[MACE-MPA-0 (machine-learned potential)] Cu2HgSnTeSe3 (space group Cm, monoclinic): shear modulus (Hill average) = 15.87 GPa, Young's modulus (Hill average) = 42.66 GPa, highest zone-centre vibration of the computed cell = 193.8 cm⁻¹, energy of mixing from Cu2HgSnTe4 and Cu2HgSnSe4 in the I-42m structure = 5.953 meV/atom, Poisson's ratio (Hill average) = 0.344, longitudinal speed of sound in a polycrystal = 3.271 km/s
[PET-OMAD-S (machine-learned potential)] LaAgMg4In (space group P4/mmm, tetragonal): shear modulus (Hill average) = 27.06 GPa, Young's modulus (Hill average) = 67.78 GPa, elastic constant C11 = 77.43 GPa, elastic constant C12 = 35.71 GPa, elastic constant C13 = 27.45 GPa, elastic constant C33 = 75.01 GPa
[PET-OMat-S+D3(BJ) (machine-learned potential)] CdGePSb (space group I212121): shear modulus (Hill average) = 21.46 GPa, Young's modulus (Hill average) = 56.73 GPa, Poisson's ratio (Hill average) = 0.322, longitudinal speed of sound in a polycrystal = 3.930 km/s, transverse speed of sound in a polycrystal = 2.014 km/s, elastic Debye temperature = 225.2 K
[Stillinger-Weber (force field)] Hg5S2Se2Te (space group I-4m2, tetragonal): shear modulus (Hill average) = 18.29 GPa, Young's modulus (Hill average) = 49.31 GPa, elastic constant C11 = 76.92 GPa, elastic constant C12 = 37.38 GPa, elastic constant C13 = 46.04 GPa, elastic constant C33 = 74.35 GPa
[PET-MAD-S 1.6 (machine-learned potential)] Sr2Zn3Al5 (space group P-4m2): shear modulus (Hill average) = 35.71 GPa, Young's modulus (Hill average) = 88.23 GPa, elastic constant C11 = 99.51 GPa, elastic constant C12 = 20.46 GPa, elastic constant C13 = 43.07 GPa, elastic constant C33 = 88.95 GPa
[PET-OMAD-S (machine-learned potential)] beryllium monoxide (space group Pm-3n, cubic): shear modulus (Hill average) = 89.18 GPa, Young's modulus (Hill average) = 227.8 GPa, elastic constant C11 = 376.8 GPa, elastic constant C12 = 66.92 GPa, elastic constant C44 = 60.56 GPa, Poisson's ratio (Hill average) = 0.277 [measured: BeO (P63mc): Young's modulus = 400 GPa (ceramic, hot pressed), Poisson's ratio = 0.26 (ceramic); BeO (bromellite, P63mc): shear modulus = 162 GPa (298 K)]
[PET-MAD-S 1.6 (machine-learned potential)] Hf5Al (space group Cmmm, orthorhombic): shear modulus (Hill average) = 45.49 GPa, Young's modulus (Hill average) = 117.3 GPa, Poisson's ratio (Hill average) = 0.290, longitudinal speed of sound in a polycrystal = 3.560 km/s, transverse speed of sound in a polycrystal = 1.937 km/s, elastic Debye temperature = 233.2 K
[PET-OMAD-S (machine-learned potential)] InAl3N2As2 (space group P3m1, trigonal): shear modulus (Hill average) = 28.12 GPa, Young's modulus (Hill average) = 76.73 GPa, elastic constant C11 = 127.5 GPa, elastic constant C12 = 79.35 GPa, elastic constant C13 = 63.07 GPa, elastic constant C33 = 187.1 GPa
[PET-OMAD-S (machine-learned potential)] Ca5Mg3Si4 (space group P-43m, cubic): shear modulus (Hill average) = 25.65 GPa, Young's modulus (Hill average) = 63.60 GPa, highest zone-centre vibration of the computed cell = 282.5 cm⁻¹, energy of mixing from Mg2Si and Ca2Si in the Fm-3m structure = -12.07 meV/atom, Poisson's ratio (Hill average) = 0.239, longitudinal speed of sound in a polycrystal = 6.059 km/s
[HISS] MgCoGa (space group I4mm) (remark: doubtful): shear modulus (Hill average) = 44.57 GPa, Young's modulus (Hill average) = 100.4 GPa, elastic constant C11 = 83.72 GPa, elastic constant C12 = 38.97 GPa, elastic constant C13 = 24.17 GPa, elastic constant C33 = 67.19 GPa
[PET-OMat-S+D3(BJ) (machine-learned potential)] AuAlSeS (space group Pma2, orthorhombic): shear modulus (Hill average) = 15.24 GPa, Young's modulus (Hill average) = 38.39 GPa, highest zone-centre vibration of the computed cell = 476.9 cm⁻¹, energy of mixing from AuAlS2 and AuAlSe2 in the Pccm structure = 1.020 meV/atom, Poisson's ratio (Hill average) = 0.260
[EAM (force field)] TaAu2Cu (space group P4/mmm, tetragonal) (remark: doubtful: it relaxed to a cell whose proportions differ from the given one's by over 8%): shear modulus (Hill average) = 20.06 GPa, Young's modulus (Hill average) = 57.07 GPa, elastic constant C11 = 123.3 GPa, elastic constant C12 = 120.3 GPa, elastic constant C13 = 137.0 GPa, elastic constant C33 = 175.4 GPa
[PET-OMat-S (machine-learned potential)] Ag2CdSiSe4 (space group Pmn2_1, orthorhombic): shear modulus (Hill average) = 14.28 GPa, Young's modulus (Hill average) = 38.74 GPa, highest zone-centre vibration of the computed cell = 398.7 cm⁻¹, Poisson's ratio (Hill average) = 0.356, longitudinal speed of sound in a polycrystal = 3.483 km/s, transverse speed of sound in a polycrystal = 1.647 km/s
[PET-OMat-S+D3(BJ) (machine-learned potential)] Mg3ZnSi2O8 (space group P-3m1, trigonal): shear modulus (Hill average) = 53.35 GPa, Young's modulus (Hill average) = 140.3 GPa, elastic constant C11 = 167.1 GPa, elastic constant C12 = 106.7 GPa, elastic constant C13 = 67.44 GPa, elastic constant C33 = 345.7 GPa
[SevenNet-0 (machine-learned potential)] Al2Ga2Sb3As (space group P3m1): shear modulus (Hill average) = 18.78 GPa, Young's modulus (Hill average) = 49.80 GPa, elastic constant C11 = 71.92 GPa, elastic constant C12 = 36.17 GPa, elastic constant C13 = 32.15 GPa, elastic constant C33 = 85.49 GPa
[DFT (PBEsol)] K2CuI (space group Cmcm, orthorhombic): shear modulus (Hill average) = 6.28 GPa, Young's modulus (Hill average) = 15.43 GPa, Poisson's ratio (Hill average) = 0.229, longitudinal speed of sound in a polycrystal = 2.474 km/s, transverse speed of sound in a polycrystal = 1.466 km/s, elastic Debye temperature = 143.6 K
[MACE-MPA-0+D3(BJ) (machine-learned potential)] InGa3Sb2As2 (space group Pm, monoclinic): shear modulus (Hill average) = 25.97 GPa, Young's modulus (Hill average) = 67.23 GPa, highest zone-centre vibration of the computed cell = 239.4 cm⁻¹, energy of mixing from InGa3Sb4 and InGa3As4 in the Pm structure = 20.63 meV/atom, Poisson's ratio (Hill average) = 0.294, Vickers hardness (empirical estimate) = 3.922 GPa
[PET-OMAD-S (machine-learned potential)] Al6P4AsSb (space group P3m1, trigonal): shear modulus (Hill average) = 31.78 GPa, Young's modulus (Hill average) = 83.20 GPa, elastic constant C11 = 119.0 GPa, elastic constant C12 = 54.64 GPa, elastic constant C13 = 40.93 GPa, elastic constant C33 = 143.2 GPa
[PET-OMat-S (machine-learned potential)] Cu2Fe2Te3S (space group C2, monoclinic) (remark: not the ground state): shear modulus (Hill average) = 11.50 GPa, Young's modulus (Hill average) = 30.46 GPa, Poisson's ratio (Hill average) = 0.324, longitudinal speed of sound in a polycrystal = 2.706 km/s, transverse speed of sound in a polycrystal = 1.381 km/s, elastic Debye temperature = 163.2 K
[DFT (PBEsol)] Cd6S3Se2Te (space group P3m1): shear modulus (Hill average) = 15.20 GPa, Young's modulus (Hill average) = 41.64 GPa, elastic constant C11 = 74.46 GPa, elastic constant C12 = 45.03 GPa, elastic constant C13 = 38.81 GPa, elastic constant C33 = 84.98 GPa
[PET-OMat-S (machine-learned potential)] CaZrIr (space group P4/nmm, tetragonal): shear modulus (Hill average) = 18.95 GPa, Young's modulus (Hill average) = 51.91 GPa, elastic constant C11 = 100.7 GPa, elastic constant C12 = 69.58 GPa, elastic constant C13 = 49.02 GPa, elastic constant C33 = 76.01 GPa
[DFT (PBEsol)] Sr2TiGeO6 (space group Fm-3m, cubic): shear modulus (Hill average) = 120.5 GPa, Young's modulus (Hill average) = 297.5 GPa, Poisson's ratio (Hill average) = 0.234, longitudinal speed of sound in a polycrystal = 7.789 km/s, transverse speed of sound in a polycrystal = 4.587 km/s
[MACE-MPA-0 (machine-learned potential)] Cu3Ir4Ge2 (space group P-3m1): shear modulus (Hill average) = 57.96 GPa, Young's modulus (Hill average) = 160.9 GPa, elastic constant C11 = 360.6 GPa, elastic constant C12 = 217.9 GPa, elastic constant C13 = 174.2 GPa, elastic constant C33 = 315.2 GPa
[DFT (PBEsol)] In2Ga2AlAs5 (space group I-4m2, tetragonal): shear modulus (Hill average) = 34.32 GPa, Young's modulus (Hill average) = 87.28 GPa, elastic constant C11 = 116.4 GPa, elastic constant C12 = 26.23 GPa, elastic constant C13 = 48.23 GPa
[PET-OMat-S (machine-learned potential)] MgTaRh2 (space group P4/mmm, tetragonal): shear modulus (Hill average) = 53.30 GPa, Young's modulus (Hill average) = 140.1 GPa, elastic constant C11 = 194.1 GPa, elastic constant C12 = 103.7 GPa, elastic constant C13 = 98.20 GPa, elastic constant C33 = 154.5 GPa
[MACE-MPA-0 (machine-learned potential)] ZnCd3Hg2Se4Te2 (space group Cm, monoclinic): shear modulus (Hill average) = 14.31 GPa, Young's modulus (Hill average) = 38.32 GPa, highest zone-centre vibration of the computed cell = 173.1 cm⁻¹, energy of mixing from Cd2HgSe2Te and Zn2HgSe2Te in the P3m1 structure = 5.240 meV/atom, Poisson's ratio (Hill average) = 0.339, longitudinal speed of sound in a polycrystal = 3.110 km/s
[DFT (PBEsol)] Cu2MnGeS4 (space group I-4, tetragonal): shear modulus (Hill average) = 28.81 GPa, Young's modulus (Hill average) = 77.34 GPa, highest zone-centre vibration of the computed cell = 371.4 cm⁻¹, largest spin moment on one atom = 3.929 μB, Poisson's ratio (Hill average) = 0.342, longitudinal speed of sound in a polycrystal = 5.267 km/s [measured: Cu2MnGeS4 (Pmn21): ordered moment = 4.3 μB (for Mn, neutron diffraction)]
[PET-OMAD-S (machine-learned potential)] K2Mg2SbP (space group P4mm, tetragonal), superlattice with a 1 + 1 repeat: shear modulus (Hill average) = 16.89 GPa, Young's modulus (Hill average) = 41.35 GPa, highest zone-centre vibration of the computed cell = 297.3 cm⁻¹, Poisson's ratio (Hill average) = 0.224, longitudinal speed of sound in a polycrystal = 4.130 km/s, transverse speed of sound in a polycrystal = 2.462 km/s
[DFT (PBEsol)] SrInGeH (space group P3m1): shear modulus (Hill average) = 33.21 GPa, Young's modulus (Hill average) = 80.04 GPa, elastic constant C11 = 117.4 GPa, elastic constant C12 = 34.87 GPa, elastic constant C13 = 21.29 GPa
[DFT (PBEsol)] Ba2MgTe2F2 (space group P-4m2, tetragonal): shear modulus (Hill average) = 20.95 GPa, Young's modulus (Hill average) = 53.90 GPa, elastic constant C11 = 80.34 GPa, elastic constant C12 = 20.70 GPa, elastic constant C13 = 32.52 GPa
[PET-MAD-S 1.6 (machine-learned potential)] NbMoSi (space group Ima2, orthorhombic): shear modulus (Hill average) = 117.3 GPa, Young's modulus (Hill average) = 290.9 GPa, Poisson's ratio (Hill average) = 0.240, longitudinal speed of sound in a polycrystal = 6.614 km/s, transverse speed of sound in a polycrystal = 3.867 km/s, elastic Debye temperature = 514.2 K
[PET-OMat-S (machine-learned potential)] LaPdAs (space group F-43m, cubic): shear modulus (Hill average) = 26.54 GPa, Young's modulus (Hill average) = 72.20 GPa, elastic constant C11 = 131.2 GPa, elastic constant C12 = 63.47 GPa, elastic constant C44 = 22.52 GPa, Poisson's ratio (Hill average) = 0.360